{"formula": "CaC2-type barium dioxide", "xc": "r2SCAN+D3(BJ)", "calculated band gap E_g [eV]": 2.74}
{"formula": "Ti2N2O(010) slab", "sg": "Cc, monoclinic", "case": "film 7.7 angstroms in thickness", "xc": "DFT (PBE)", "ionisation energy [eV]": 6.26}
{"formula": "W2S3Se", "sg": "Pm, monoclinic", "xc": "PBE+D3(BJ)", "V/N [A^3/atom]": 18.0}
{"formula": "Ti4InAlC2", "sg": "P-6m2, hexagonal", "case": "neutral In(i) defect, 32-atom supercell", "xc": "DFT (PBE)", "largest host-atom relaxation distance [Å]": 1.006}
{"formula": "Hf3ZrO8", "sg": "Amm2, orthorhombic", "xc": "PET-MAD-S 1.6 (machine-learned potential)", "V/N [A^3/atom]": 11.2}
{"formula": "Na6CdBr8", "sg": "Fm-3m, cubic", "xc": "HSE03", "calculated band gap E_g [eV]": 4.43}
{"formula": "FeNiB2", "case": "(010)-oriented film, slab thickness of about 9 Å, indexed in the ordered cell, Fe atoms nearest the surface replaced with Pd", "xc": "DFT (LDA)", "work function Φ [eV]": 5.40}
{"formula": "HfSnO4(010) slab", "sg": "P21/m, monoclinic", "case": "film 5.2 angstroms in thickness", "xc": "DFT (PBEsol)", "electron affinity χ [eV]": 4.16}
{"formula": "aluminum orthotantalate (AlTaO4)", "sg": "C2/c, monoclinic", "case": "(010) surface plane, film 5.0 angstroms in thickness", "xc": "RPBE", "electron affinity χ [eV]": 3.34}
{"formula": "Li4TiO4", "sg": "Cmcm", "case": "Sb substituting for Ti, 1 in 4", "xc": "DFT (PBE)", "remark": "doubtful", "energy of substitution [eV]": 6.28}
{"formula": "Ag2IBr(100) slab", "sg": "P4/nmm, tetragonal", "case": "film 6.4 angstroms in thickness", "xc": "HSE06@PBE", "calculated band gap E_g [eV]": 1.45}
{"formula": "cubic perovskite barium zirconium oxide", "xc": "DFT (PBEsol)", "V/N [A^3/atom]": 14.6, "experimental value": "volume = 14.73 Å³/atom (diffraction)"}